DFT results

Task: estimate the PBEsol result for LaSiBi2 (P4/mmm) (on the lattice of LaGeBi2) (remark: doubtful).
Answer: N(E) within ~0.2 eV of E_F 0.663 states/eV per atom and average electron speed at the Fermi level 6.394 10⁵ m/s

Task: estimate the LAK result for Ni2PtSi (Pmc21) (on the lattice of Ni2GeSi) (remark: doubtful: the average over energy may be far from the value at the Fermi level itself, and can even change the other way).
Answer: N(E) within ~0.2 eV of E_F 0.399 states/eV per atom

Task: estimate the LDA result for PtNi₂CuRu₄ (P4mm).
Answer: N(E) within ~0.2 eV of E_F 1.262 states/eV per atom

Q: What does r2SCAN give for ordered Co₃Al₀.₅Ga₀.₅ (P4/mmm) (+1.5% biaxial strain in the (110) plane, other dimensions held)?
A: The N(E) within ~0.2 eV of E_F is 0.584 states/eV per atom, the spin polarization near E_F is -44.63 % and the largest on-site spin moment is 1.767 Bohr magnetons.

Task: estimate the r2SCAN result for Mn₂Rh₃Ge (P3̄m1) (at 9 GPa).
Answer: N(E) within ~0.2 eV of E_F 0.232 states/eV per atom, spin polarization near E_F 68.88 %, largest on-site spin moment 3.869 Bohr magnetons and orbital magnetic moment of the most magnetic element 0.015 Bohr magnetons

Q: What does BEEF-vdW give for NpPd₂Ge₂ (I4/mmm)?
A: The N(E) within ~0.2 eV of E_F is 1.199 states/eV per atom, the spin polarization near E_F is 38.39 % and the largest on-site spin moment is 3.925 Bohr magnetons.

Q: What does HSE06 give for PdAgZnAl (F4̄3m)?
A: The N(E) within ~0.2 eV of E_F is 0.235 states/eV per atom, the average electron speed at the Fermi level is 14.24 10⁵ m/s, the G_Hill is 39.16 GPa, the Hill Young's modulus E_H is 106.5 GPa, the C11 is 147.9 GPa and the C12 is 116.5 GPa.

Task: estimate the WC result for Co4N (Pm-3m).
Answer: N(E) within ~0.2 eV of E_F 1.337 states/eV per atom, spin polarization near E_F -79.01 % and largest on-site spin moment 1.886 Bohr magnetons
As measured, Co4N (Pm-3m) has an ordered moment of 1.75 μB (film, for Co, 17 K, polarised neutron reflectivity at 0.5 T).